First-principles data

r2SCAN meta-GGA gives hexagonal SrIr2 (space group P6_3/mmc, no. 194) a calculated band gap with spin-orbit coupling of 0.00 eV. In experiments on SrIr2 (Fd-3m), the band gap is 0 eV (a metal, no gap).

HSE06 hybrid DFT predicts that orthorhombic ordered CsI0.75Cl0.25 (space group Cmmm, no. 65) has a calculated band gap of 4.91 eV.

r2SCAN meta-GGA predicts that tetragonal NbV2Ga (space group P4/mmm, no. 123) has a reflectance (450 nm) of 51 %, a reflectance (550 nm) of 59 %, a reflectance (633 nm) of 57 % and a reflectance (650 nm) of 57 %.

r2SCAN meta-GGA gives monoclinic Sr2Zn3Ga (space group Cm, no. 8) a plasma frequency of 3.51 eV, a rms Fermi velocity of 5.03 ×10⁵ m/s, a resistivity times mean free path of 23.1 ×10⁻¹⁶ Ω m², a lowest plasma frequency of 2.79 eV, a highest plasma frequency of 4.03 eV and a resistivity times mean free path along best axis of 17.6 ×10⁻¹⁶ Ω m².

r2SCAN meta-GGA gives Mn4SnS8 (space group R-3m) a band centre from the Fermi level (filled shells, S 3p) of -3.66 eV.

r2SCAN+rVV10 shifted to the HSE06 gap predicts that tetragonal CaMgGeCl6 (space group P4_2nm, no. 102) has an onset of direct absorption at 1 per μm of 4.78 eV, a calculated onset above band gap of 0.03 eV, an onset of direct absorption at 10 per μm of 4.78 eV, a direct absorption at 589 nm of 0.00 per μm and an efficiency of an ideal solar cell 0.5 μm thick by direct absorption of 0.0 %.

r2SCAN meta-GGA gives rhombohedral Y2CTe (space group R-3m, no. 166) a formation energy of -1.09 eV/atom.

r2SCAN meta-GGA predicts that La3Ni3Si2 (space group Pnma) has an electrons per atom (filled shells, Si 3p) of 3.0 and a band centre from the Fermi level (filled shells, Si 3p) of -3.06 eV.

r2SCAN meta-GGA predicts that L12 NiPt3 (space group Pm-3m, no. 221) has a mean Bader charge (Ni) of 0.55 e and a mean Bader charge (Pt) of -0.18 e.

r2SCAN meta-GGA predicts that orthorhombic ZrAgInGa (space group Pmmm, no. 47) has a volume of 19.2 Å³/atom.

r2SCAN meta-GGA gives orthorhombic Ta3W2Mo3 (space group Pmmm, no. 47) a width of hyperbolic range of 0.00 eV and a mean interband ε2 from 800 to 2500 nm of 33.

r2SCAN meta-GGA predicts that monoclinic Ac3PtO6 (space group P2/m, no. 10) has a sizes of spin moments (with spin-orbit coupling, Pt) of 0.35 μB.